First-principles data

PET-OMat-S (machine-learned potential) predicts that MgAg2ZrSe4 (space group I-4) has a mean atomic volume of 28.0 Å³/atom.
DFT-r2SCAN predicts that CaSnS2 (space group P4/nmm, #129) (starting structure Pmn2_1) has a formation energy of -1.41 eV/atom.
evGW0@r2SCAN gives SrYAuS3 (space group Cmcm, #63) a calculated minimum vertical band gap of 2.759 eV.
HSEsol predicts that CsSrBi (space group P4/nmm, #129) (at 2 gigapascals) has a calculated band gap of 1.53 eV.
DFT-r2SCAN predicts that TaW3S5Te3 (space group P3m1, #156) (under biaxial strain of -1.5% in the (0001) plane) has a DOS near EF (about ±0.4 eV) of 0.214 states/eV per atom.
When LiLa2OsO6 (P21/c) is measured, the ordered moment is 1.81 μB (powder, for Os, 3.5 K, neutron diffraction). DFT-PBEsol gives double perovskite LiLa2OsO6 a max. atomic spin moment ms of 1.912 Bohr magnetons.
PBEsol+D3 predicts that beta-acetonitrile (C2H3N) (space group Cmc21, #36) (at 1 gigapascals) has a calculated band gap of 6.45 eV.
DFT-HSE06 predicts that Ti2TaMoCu2 (space group P4mm) has a DOS near EF (about ±0.2 eV) of 0.604 states/eV per atom.